TbLiSe$_2$ in No. 166 / r²SCAN / shear modulus 27 GPa / Young's modulus 66 GPa
indium aluminum tungsten oxide InAlWO6 in P321 / r2SCAN+rVV10 / shear modulus 90 GPa / Young's modulus 235 GPa
SrTiTeO6 in P312 / r²SCAN / shear modulus 47 GPa / Young's modulus 123 GPa
Y$_7$Li$_3$Ge$_2$S$_8$ in No. 2 / r²SCAN / shear modulus 43 GPa / Young's modulus 104 GPa
MoSiO5 in P2/c / r2SCAN+U+rVV10 / shear modulus 57 GPa / Young's modulus 126 GPa
HfGe$_2$ in No. 38 / r²SCAN / shear modulus 70 GPa / Young's modulus 177 GPa
Cu$_8$Ni$_{10}$O in No. 164 / r²SCAN / shear modulus 65 GPa / Young's modulus 174 GPa
V$_2$Zr$_2$O in No. 227 / GGA-PBEsol / shear modulus 70 GPa / Young's modulus 186 GPa
C in No. 71 / r2SCAN+rVV10 / shear modulus 36 GPa / Young's modulus 86 GPa; vs measured: C (Fd-3m): shear modulus 535.7 GPa (295 K, Voigt-Reuss-Hill average of measured elastic constants); C (diamond, Fd-3m): Young's modulus 1141 GPa (indenter tip)
W$_3$Te$_2$Se$_4$ in No. 63 / r²SCAN / shear modulus 24 GPa / Young's modulus 58 GPa
Ti$_8$PdAs$_4$Te$_8$ in No. 166 / r²SCAN / shear modulus 34 GPa / Young's modulus 87 GPa
Zn$_3$Ni$_2$Y in No. 191 / r²SCAN / shear modulus 42 GPa / Young's modulus 112 GPa